{"formula": "Mo3S2Te6W", "sg": "Pm, #6", "xc": "rev-vdW-DF2", "ΔEf [eV per atom]": -0.38}
{"formula": "PbZnS2", "sg": "Cm", "xc": "PET-OMAD-S (machine-learned potential)", "ΔEf [eV per atom]": -0.48}
{"formula": "intermetallic HfZr", "sg": "P-6m2, #187", "xc": "MACE-MPA-0 (machine-learned potential)", "ΔEf [eV per atom]": 0.00}
{"formula": "2H epsilon-gallium selenide", "xc": "DFT-LDA", "ΔEf [eV per atom]": -0.55, "measured": "formation enthalpy -159 kJ/mol (298 K)"}
{"formula": "hafnium titanium selenide Hf2TiSe6", "sg": "C2/m, #12", "xc": "rev-vdW-DF2", "ΔEf [eV per atom]": -1.27}
{"formula": "BiSbTe3", "sg": "R3m, #160", "case": "freestanding sheet, 1-layer-thick film", "xc": "PBE+D3(BJ)", "ΔEf [eV per atom]": -0.08}
{"formula": "niobium tungsten silicide NbWSi4", "sg": "Cmmm, #65", "xc": "DFT (PBE)", "ΔEf [eV per atom]": -0.41}
{"formula": "NaAlO2", "sg": "P41212", "xc": "DFT (PBE)", "ΔEf [eV per atom]": -2.56, "measured": "NaAlO2 (Pna21): formation enthalpy -1135.1 kJ/mol (298 K)"}
{"formula": "ferroelectric orthorhombic hafnium oxide", "xc": "MACE-MPA-0 (machine-learned potential)", "ΔEf [eV per atom]": -3.71, "measured": "HfO2 (monoclinic, P21/c): formation enthalpy -1144.7 kJ/mol (298 K)"}
{"formula": "Cd2SeTe", "sg": "P3m1", "xc": "PET-OMAD-S (machine-learned potential)", "ΔEf [eV per atom]": -0.45}
{"formula": "germanium difluoride", "sg": "P4_12_12, #92", "xc": "DFT (PBEsol)", "ΔEf [eV per atom]": -2.08, "measured": "GeF2 (P212121): formation enthalpy -157.35 kcal/mol (298 K)"}
{"formula": "Hf3ZrSe8", "sg": "P2/m", "xc": "optB88-vdW", "remark": "doubtful: it includes the strain energy of another functional's geometry", "ΔEf [eV per atom]": -1.45}
{"formula": "δ′-niobium nitride", "xc": "DFT (PBEsol)", "ΔEf [eV per atom]": -1.37, "measured": "NbN (hexagonal): formation enthalpy -56.8 kcal/mol"}
{"formula": "Hf2S3Se3Zr", "sg": "Cm, #8", "xc": "PBE+D3(BJ)", "ΔEf [eV per atom]": -1.52}
{"formula": "magnesium lead oxide MgPbO2", "sg": "P4mm, #99", "xc": "DFT-LDA", "remark": "doubtful: it includes the strain energy of another functional's geometry", "ΔEf [eV per atom]": -1.93}
{"formula": "TiTaSiGe", "sg": "Cm", "xc": "PET-OMat-S (machine-learned potential)", "ΔEf [eV per atom]": -0.34}